Calculated properties

## Re2Se3S, sheet
revPBE results
DOS within ~0.2 eV of EF: 0.264 states/eV per atom

## InAuS₃ in C2/c, +1.2% (100) biaxial strain
GGA-PBE results
longest In bond length in the first coordination shell: 2.950 Å
strain along the (100) plane normal: -1.034 %

## Sn₂SiC in Cm
PET-OMAD-S (machine-learned potential) results
atomic volume: 21.4 Å³/atom

## ordered In₀.₂₅Ga₀.₇₅N in Pm, uniaxial strain ε = +2% along [010]
LDA results
computed lowest direct bandgap: 0.837 eV
experimental value: In0.25Ga0.75N (alloy, wurtzite, P63mc): band gap 2.71 eV (film, spectroscopic ellipsometry)

## ordered Ga₀.₅Al₀.₅N in P3m1
GGA-PBEsol results
ε(0): 9.5

## L10 NiCu, uniaxial strain ε = +1% along [110]
GGA-PBEsol results
⟨vF⟩: 2.809 10⁵ m/s
strain-induced change in total energy: 0.361 meV atom⁻¹
σ_uniaxial (tensile > 0): 1.084 GPa

## cesium hexaiodostannate double perovskite
r²SCAN results
atomic volume: 46.1 Å³/atom
experimental value: volume 43.67 Å³/atom (293 K, diffraction)

## ordered Mg₀.₂₅Zn₀.₇₅Te in Cm
GGA-PBE results
ΔHf: -0.55 eV per atom

## Cd₂Hg₂ZnTe₅ in Imm2
LDA results
Debye temperature from elastic constants: 155.3 K

## InGa₂As₃ in Imm2, uniaxial strain ε = +1.5% along [001]
GGA-PBE results
longest In bond length in the first coordination shell: 2.679 Å
mean lateral strain ε_lat: -0.459 %

## Ga₂AlSb₃ in P3m1
GGA-PBEsol results
bulk modulus B0: 53 GPa

## AgBiBr₄ in P2/m, at a pressure of 1 GPa
PBEsol+D3(BJ) results
atomic volume: 28.6 Å³/atom

## SbOBr, sheet, on the lattice of VOBr
r²SCAN results
electron affinity (EA): 5.24 eV

## PtZrSnSe6, sheet, on the lattice of HfZrSnSe6
GGA-PBEsol results
computed band gap: 0.70 eV

## ScInN2 in R-3m, -2.4% biaxial strain in the (0001) plane
GGA-PBE results
strain-induced change in total energy: 19.12 meV atom⁻¹
average in-plane normal stress (+ tensile, − compressive): -10.77 GPa

## YGaAl₂O₆ in R32, ordered R3 structure with 75% unlike-atom pairs
MACE-MPA-0 (machine-learned potential) results
polycrystalline shear wave velocity: 4.045 km s⁻¹
Debye temperature from elastic constants: 616.3 K

## CaSnHf2O6 in Amm2
mBJ results
harmonic average of the effective mass of holes over crystal directions: 0.896 m0

## ilmenite-type cadmium titanium oxide, -2% (0001) biaxial strain
HSE results
computed lowest direct bandgap: 4.747 eV
experimental value: CdTiO3 (R-3): band gap 3.98 eV (film, 125.07 nm, UV-Vis transmission)

## In₂Ga₄ScAlSe₁₂ in P1, +0.75% (010) biaxial strain
GGA-PBEsol results
atomic volume: 23.6 Å³/atom

## AgNiVO₄ in Pnma
r²SCAN results
magnetic moment per atom: 0.00 μB per atom

## Ca2H3NO6 in P-62m
r²SCAN results
computed band gap: 3.38 eV

## IrNi₇Si₄ in P3̄m1
WC results
computed band gap: 0.00 eV

## Tl₂SnCl₆ (thallium hexachlorostannate) in Fm3̄m
WC results
conduction-band effective mass: 0.47 m0

## SnSi₅C₆ in P3m1
GFN1-xTB (tight binding) results
conduction-band effective mass: 0.74 m0